At the DFT (LDA) level, trigonal Pd₆SiGe₂ (P3) (+1.6% equibiaxial strain in (0001)) shows a computed band gap of 0.00 eV.
According to HSE06@PBE, Ba2BiTaO6 (R-3) has a computed band gap of 3.77 eV. When Ba2BiTaO6 (R-3) is measured, the band gap is 3.2 eV (film, 40 nm, optical absorption).
At the DFT (PBE) level, cubic BaSnO₃ (starting from the Pm-3m structure) shows a computed band gap of 0.78 eV. As measured, it has a band gap of 2.95 eV (cubic perovskite, single crystal, optical transmission).
At the PBE+rVV10L level, hexagonal LuCuSn (P6₃mc) (-1.6% equibiaxial strain in (10-10)) shows a computed band gap of 0.00 eV.
According to PBE+D3(BJ), monoclinic GaTaAs₂Br₂ (Pm) (under 1 GPa pressure) has a computed band gap of 0.32 eV.
According to WC, tetragonal HfZrO₄ (P-4m2) (+3.6% [001]/[110] shear strain) has a computed band gap of 4.24 eV.
At the HSE06+D3(BJ) level, GaAl2BN4 (P-6m2) (at 3 GPa) shows a computed band gap of 3.21 eV.
According to DFT (PBEsol), Sn3Se2Te (I4/mmm) (+2% biaxial strain in the (100) plane, other dimensions held) has a computed band gap of 0.00 eV.
According to DFT (PBE), trigonal FeNiO₂ (P3m1) (-3.6% equibiaxial strain in (0001)) has a computed band gap of 0.00 eV.
According to PBE0@PBE, M'-YTaO₄ (P2/c) has a computed band gap of 6.65 eV. Measurements on it find an optical gap of 5.1 eV (at an unstated temperature, from absorption and luminescence, on a powder).
At the hybrid DFT (HSE06) level, rhombohedral LiYTe₂ (R3m) shows a computed band gap of 2.25 eV.
At the revPBE level, KScZr2O6 (Pmm2) shows a computed band gap of 3.12 eV.